First-principles data

## AlB4N5 (Imm2)
GFN1-xTB (tight binding) results
calculated Eg^dir: 4.103 eV

## Rb2GeBr3Cl2I (No. 8)
hybrid DFT (HSE06) results
calculated Eg^dir: 1.382 eV
hole eff. mass (directional harmonic avg.): 0.846 m₀

## fcc Ar (Fm-3m), at 4 GPa
DFT (LDA) results
calculated Eg^dir: 8.970 eV
measured: Ar (fcc, Fm-3m) at ambient pressure: band gap 14.2 eV

## magnesium cadmium zinc sulfide (MgCd3Zn2S6) (No. 156), keeping the MgCd3Zn2Se6 lattice
TASK results
calculated Eg^dir: 2.723 eV

## hafnium molybdenum selenide (HfMo2Se8) (No. 164)
HSE03+SOC results
calculated Eg^dir: 0.669 eV
hole eff. mass (directional harmonic avg.): 0.487 m₀

## magnesium beryllium cadmium telluride (Mg2BeCd3Te6) (No. 156)
hybrid DFT (HSE06) results
calculated Eg^dir: 1.972 eV
hole eff. mass (directional harmonic avg.): 0.349 m₀

## C18H10Cl2O2S2 (No. 2)
evGW0@PBEsol results
calculated Eg^dir: 3.119 eV
measured: optical gap 2.08 eV (295 K, optical spectroscopy)

## Sc6TeO12 (R-3), at 8 GPa
DFT (PBEsol) results
calculated Eg^dir: 3.655 eV

## francium zinc cadmium arsenide (Fr2ZnCdAs2) (No. 187)
hybrid DFT (HSE06) results
calculated Eg^dir: 0.156 eV

## C14H8Se2 (P21/c), on the lattice of C14H8S2
evGW0@r2SCAN results
calculated Eg^dir: 4.108 eV

## Ag3AsS4 (No. 121)
GW (G₀W₀@PBEsol) results
calculated Eg^dir: 1.165 eV

## zirconium platinum arsenide (Zr3Pt4As4) (No. 121)
hybrid DFT (HSE06) results
calculated Eg^dir: 1.012 eV
hole eff. mass (directional harmonic avg.): 0.318 m₀

## magnesium zirconium oxide (MgZrO3) (No. 99), keeping the MgTiO3 lattice
hybrid DFT (HSE06) results
calculated Eg^dir: 4.026 eV

## BaBiAsO6 (No. 149)
hybrid DFT (HSE06) results
calculated Eg^dir: 3.384 eV

## Sn2Pb2SSe3 (No. 156)
GW (G₀W₀@HSE06) results
calculated Eg^dir: 1.452 eV

## cesium gold germanide (Cs3AuGe4) (No. 59), +1.2% isotropic strain within the (001) plane
HSE06@PBE results
calculated Eg^dir: 1.415 eV

## cadmium zinc oxide (CdZn4O5) (No. 139)
DFT (r2SCAN) results
calculated Eg^dir: 2.178 eV

## mercury molybdenum fluoride (HgMoF6) (No. 225)
rev-vdW-DF2 results
calculated Eg^dir: 0.254 eV

## lead tin zinc selenide (Pb2SnZn2Se5) (No. 107)
HSE12s results
calculated Eg^dir: 1.256 eV

## magnesium zirconium titanium oxide (Mg2ZrTiO6) (No. 123)
TASK results
calculated Eg^dir: 2.244 eV

## C10H6B2F4N4 (C2/m), at 2 GPa
rVV10 results
calculated Eg^dir: 3.531 eV

## CTe2 (No. 64)
r2SCAN+D3(BJ) results
remark: doubtful: two programs disagree under rev-vdW-DF2
calculated Eg^dir: 1.023 eV

## Ge3H12AlN (No. 160)
hybrid DFT (HSE06) results
calculated Eg^dir: 5.379 eV
hole eff. mass (directional harmonic avg.): 1.726 m₀

## C3H9ClSi (No. 11), +2% isotropic strain within the (100) plane
HSE12s results
calculated Eg^dir: 7.273 eV